Simulation summary

LaScSi2O7 (space group C2), +1.6% biaxial strain in the (010) plane / r²SCAN / largest O–ligand distance in the first coordination shell 1.685 Å / out-of-plane strain normal to (010) -1.675 %
Sn2GeSi (space group R3m) / GFN1-xTB (tight binding) (remark: without LO-TO splitting) / highest phonon wavenumber at q = 0 (without LO–TO splitting) 298 cm^-1
Ca$_2$AsH (space group No. 187), 6 GPa / r²SCAN / a 4.632 Å / lattice parameter c 5.411 Å / mass per unit volume 2.578 g/cm^3 / average nearest-neighbour interatomic distance 2.674 Å
zinc metagermanate ilmenite / PBE+D3(BJ) / calculated band gap 2.0 eV
iron(II,III) oxide (space group No. 227), 8 GPa / r²SCAN+rVV10 / calculated band gap 0.0 eV
Hf$_3$TiO$_8$ (space group No. 123) / GGA-PBEsol (remark: doubtful) / hole eff. mass (directional harmonic avg.) 0.640 mₑ
Ge3Si2C (space group P3m1) / AM05 / average volume per atom 18 Å3/atom
Ba$_4$ZrMn$_3$O$_{12}$ (space group No. 166) / PBE+U / formation enthalpy -2.8 eV per atom
CuSnO2 (space group P4mm) / vdW-DF-cx (remark: doubtful: it relaxed to a cell whose proportions differ from the given one's by over 8%) / calculated band gap 0.0 eV
osmium diselenide (space group No. 58) / GGA-PBE / average volume per atom 20 Å3/atom [measured: OsSe2 (Pa-3): volume 17.52 Å³/atom (diffraction)]
PtNi3Ge4 (space group Pm), +0.75% biaxial strain in the (100) plane / GGA-PBEsol / a 5.354 Å / b lattice parameter 3.535 Å / lattice parameter c 5.911 Å / mass per unit volume 9.820 g/cm^3 / average nearest-neighbour interatomic distance 2.366 Å / shortest bond length from Ni to its first coordination sphere 2.303 Å
In$_3$AlP$_2$As$_2$ (space group No. 8) / GGA-PBEsol / hole eff. mass (directional harmonic avg.) 0.107 mₑ
W$_2$TiMoSe$_8$ (space group No. 25) / GFN1-xTB (tight binding) (remark: doubtful: it relaxed to a cell whose proportions differ from the given one's by over 8%) / density of states N(E) averaged over approximately E$_F$ ± 0.4 eV 0.405 states/eV per atom
Na$_3$Li$_2$Cl$_5$ (space group No. 12) / AM05 (remark: doubtful) / hole eff. mass (directional harmonic avg.) 1.429 mₑ
Mo3B (space group Cmcm) / MACE-MPA-0 (machine-learned potential) / Voigt–Reuss–Hill shear modulus 91.39 GPa / Young's modulus E in the Hill approximation 247.7 GPa / isotropic Poisson ratio (VRH) 0.355 / v$_L$ (polycrystal) 6.562 km s⁻¹ / transverse acoustic velocity v$_T$ in polycrystalline form 3.110 km s⁻¹ / Debye temperature from elastic constants 441.7 K
FeCoNi2 (space group Pmma), -1.6% biaxial strain in the (001) plane / EAM (force field) / energy difference ΔE with respect to the unstrained lattice 5.529 meV/atom / avg. in-plane stress (+ = tension) -5.088 GPa
Sn$_3$GeSi$_2$N$_8$ (space group No. 6) / HSE06@PBE / calculated band gap 2.5 eV
AlCu (space group No. 123), (110) biaxial strain, ε$_∥$ = +2%, ε$_⊥$ = 0 / r²SCAN / softest optical mode frequency at q = 0 (negative if unstable) 215.8 cm^-1
SnCdSeTe (space group P4/mmm) / LDA (remark: without LO-TO splitting) / highest phonon wavenumber at q = 0 (without LO–TO splitting) 119 cm^-1
InAlP$_2$ (space group No. 160), -1% equibiaxial strain in (0001) / HSE03 / calculated band gap 1.6 eV [measured: In0.5Al0.5P (zincblende random alloy, F-43m): smallest direct gap 2.6 eV (film, low-temperature optical absorption)]
Mg$_6$SiO$_8$ (space group No. 186) / GGA-PBEsol (remark: doubtful) / hole eff. mass (directional harmonic avg.) 4.382 mₑ
LiRh (space group No. 187), -3% equibiaxial strain in (0001) / GGA-PBEsol / a 2.557 Å / lattice parameter c 4.391 Å / mass per unit volume 7.339 g/cm^3 / average nearest-neighbour interatomic distance 2.557 Å / shortest bond length from Rh to its first coordination sphere 2.557 Å / largest Rh–ligand distance in the first coordination shell 2.646 Å [measured: unstrained LiRh (LiRh type, P-6m2): a = 2.649, c = 4.359 Å]
thallium carbonate (space group No. 193) / GGA-PBEsol / formation enthalpy -1.1 eV per atom [measured: Tl2CO3 (C2/m): formation enthalpy -700 kJ/mol (298 K)]
magnesium oxide, nanosheet / GGA-PBE / EA 1.5 eV